Simulation summary

crystal & space group & case & theory & remark & result & observed \\
\hline
AuGeTe & Pmn2$_1$ & - & r²SCAN+rVV10 & - & E$_{exf}$ 23.4 meV/Å^2; E$_{exf}$ (no vdW term) 6.31 meV/Å^2 & - \\
Be2PbGeP4 & I-4 & (103) surface & r2SCAN & - & surface formation energy 0.85 J m⁻² & - \\
Ba$_{15}$SnO$_4$F$_{24}$ & Cm & - & PBE0 & - & calculated bandgap 5.67 eV & - \\
Pt2InTe3 & P-3m1 & (0001) surface & RPBE & relaxed again to a c axis 11% longer than its try's & E$_{ads}$(O) from RPBE 2.39 eV; RPBE adsorption energy of CO -0.01 eV; RPBE-calculated ΔE$_{ads}$(O) − ΔE$_{ads}$(CO) 2.406 eV & - \\
PbNb15N20 & Cm & - & r2SCAN & - & net magnetic moment μ 0.00 Bohr magnetons per atom & - \\
Sc$_3$GeN$_2$ & P6$_3$/mmc & - & revTPSS & - & formation energy per atom -1.66 eV per atom & - \\
zabuyelite (Li$_2$CO$_3$) & C2/c & - & DD-r²SCANH & - & DD-r2SCANH minimum direct gap minus fundamental gap 0.13 eV & - \\
Ni$_7$InS$_{16}$ & R-3 & - & r2SCAN & - & maximum local magnetic moment 1.36 Bohr magnetons; volume magnetization μ$_{0M}$ 0.06 T; magnitude of the spin polarisation of the Fermi-level density of states 26 %; ferromagnetic stabilization energy relative to the lowest competing magnetic order -82 meV per magnetic atom & - \\
Cu$_3$HfTe$_4$ (3 1 1) surface & P-43m & - & r2SCAN & - & surface formation energy 0.49 J m⁻² & - \\
rhombohedral RbLi6TaO6 & R-3m & - & r2SCAN & - & formation energy per atom -2.38 eV per atom & - \\
ellisite (Tl3AsS3) & R3m & neutral S vacancy & r2SCAN & - & net magnetic moment of the vacancy supercell relative to the pristine supercell 0.00 Bohr magnetons & - \\
monoclinic DyNbO$_4$ & - & - & r2SCAN & - & atomic volume 12.3 Å³/atom & - \\
InSn$_2$Sb (0 0 1) surface & I-42d & - & r²SCAN+rVV10 & - & surface formation energy 0.58 J m⁻² & - \\
Ca2VN3 & C2/c & - & HSE06 & - & calculated bandgap 2.74 eV & - \\
TlBiSe2 & R-3m & - & r2SCAN & - & lowest energy change on exchanging the positions of two dissimilar atoms 1.37 eV & - \\
Sc$_2$InS & R-3m & - & r²SCAN+rVV10 & - & net magnetic moment μ 0.00 Bohr magnetons per atom & - \\
Sc$_6$TeO$_{12}$ & R-3 & - & derived from a search for surface states (r²SCAN) & - & fraction of the bulk semilocal band gap retained at the surface 90 % & - \\
Sm2Ir3Ga9 & Cmcm & neutral Ga vacancy & r2SCAN & 4f moments left out & net magnetic moment of the vacancy supercell relative to the pristine supercell 0.00 Bohr magnetons & - \\
Ti2MoIn & P4/mmm & - & r2SCAN & - & density 7.31 g/cm^3; E$_{hull}$ (compound itself excluded from the hull) -90 meV/atom; atomisation energy per atom 4.63 eV per atom; D(E$_F$) 0.66 per eV per atom & - \\
VIr$_2$Al$_8$ & Immm & - & r2SCAN & - & formation energy per atom -0.63 eV per atom & - \\
BaRu$_4$Sn$_6$ (0 0 1) surface & I-42m & - & RPBE & - & E$_{vac}$ − E$_F$ 4.08 eV & - \\
YTiSbO$_6$ & P312 & - & r²SCAN+rVV10 & - & net magnetic moment μ 0.00 Bohr magnetons per atom & - \\
2H-BaNiO3 & P63/mmc & - & r2SCAN & - & atomic volume 13.2 Å³/atom & volume = 13.20 Å³/atom (diffraction) \\
Y$_2$Ni$_2$Cu & Immm & - & PBEsol & - & formation energy per atom -0.38 eV per atom & - \\
Ag$_{16}$In$_{15}$TaTe$_{24}$Se$_8$ & P1 & - & r²SCAN+rVV10 & - & formation energy per atom -0.33 eV per atom & - \\
MnN & R3m & - & HSE06 & - & calculated bandgap 0.00 eV & - \\
Ba$_3$SiO$_5$ & I4/mcm & - & r2SCAN & without LO-TO splitting & highest-frequency Γ mode without LO–TO splitting 899 cm⁻¹ & - \\
EuZnIn$_3$ & I4mm & - & r²SCAN+rVV10 & - & K$_0$ 54 GPa & - \\
AgMgGaTe$_3$ (0 1 0) surface & Cm & - & the study of adsorption in HSE06+D4 (starting from r²SCAN+rVV10's structures) & - & CO adsorption energy (HSE06+D4) -0.52 eV & - \\
Sc$_3$Te & Cmcm & - & r²SCAN+rVV10 & - & density 4.63 g/cm^3; E$_{hull}$ (compound itself excluded from the hull) 15 meV/atom; atomisation energy per atom 4.47 eV per atom; D(E$_F$) 0.73 per eV per atom & - \\
rhombohedral KTi4N5 & R-3m & - & r2SCAN & - & net magnetic moment μ 0.00 Bohr magnetons per atom & - \\
Pt$_2$InBi & P-6m2 & - & r2SCAN & - & density 13.75 g/cm^3; E$_{hull}$ (compound itself excluded from the hull) 10 meV/atom; atomisation energy per atom 4.47 eV per atom; D(E$_F$) 0.40 per eV per atom & - \\